First-principles data

calcite CaCO3 [R-3c] / r2SCAN / crystal density 2.693 g cm⁻³ / mean distance to the closest neighbouring atom 1.506 Å / unit-cell parameter a 5.021 Å / cell length c 16.96 Å / shortest Ca–X distance (X any atom) 2.363 Å [observed: density 2.71 g/cm³ (calcite, at STP), a = 4.988, c = 17.068 Å (diffraction)]